First-principles data

Crystal & Symmetry & System & Method & Remark & Result & observed \\
\hline
titanium carbide & Fm3̄m & lattice fixed to that of HfC & DFT (LDA) & - & density of states within about 0.2 eV of the Fermi energy 0.180 states/eV per atom; mean magnitude of the group velocity on the Fermi surface 5.171 10⁵ m/s & - \\
ZrZnP & P6̄2m & lattice fixed to that of ZrCoP & PW91 & - & calculated band-gap energy 0.00 eV & - \\
delafossite copper aluminum oxide & R3̄m & - & DFT (LDA) & - & bulk modulus B 196 GPa & bulk modulus = 200 GPa (high-pressure X-ray diffraction) \\
YLuO3 & R-3c & - & DFT-PBEsol & - & enthalpy of formation -3.48 eV per atom & - \\
FeSiAs & F-43m & - & DFT-PBE & without LO-TO splitting & maximum zone-center phonon frequency (no LO-TO splitting) 258 cm⁻¹ & - \\
Ti₃Ta₃Al₂C₄ & P3̄m1 & biaxial ε_∥ = +1.2%, (0001) plane & DFT-PBE & - & V/N 13.3 A^3/atom & - \\
TaNbC₂ & P3m1 & lattice fixed to that of TaNbN₂ & DFT-PBE & - & density of states within about 0.2 eV of the Fermi energy 0.669 states/eV per atom; mean magnitude of the group velocity on the Fermi surface 3.861 10⁵ m/s & - \\
TiMoSi2 & Pmm2 & -0.75% biaxial strain in the (001) plane & DFT (r2SCAN) & - & a-axis length 3.093 Å; length of lattice vector b 3.973 Å; c-axis length 4.695 Å; calculated density 5.756 g/cc; avg. NN distance r_NN 2.598 Å; minimum first-shell distance around Mo 2.594 Å & - \\
tin monoxide & - & sheet, +0.75% in-plane uniaxial strain perpendicular to the shortest lattice vector & DFT-PBE & - & avg. NN distance r_NN 2.253 Å; out-of-plane distance between the outermost atoms 2.359 Å; minimum first-shell distance around O 2.253 Å; d_max from O to its first coordination shell 2.262 Å; in-plane lateral strain -0.770 % & - \\
MgIr₂O₄ & Fd3̄m & - & DFT-PBEsol & - & CBM effective mass 0.53 m_e & - \\
Pb₂PH & P3m1 & - & DFT (LDA) & - & density of states within about 0.2 eV of the Fermi energy 0.262 states/eV per atom; mean magnitude of the group velocity on the Fermi surface 6.208 10⁵ m/s & - \\
LaLuSi₂O₇ & C2 & +4.5% [100]/[010] shear strain & DFT-PBE & - & calculated band-gap energy 4.62 eV & - \\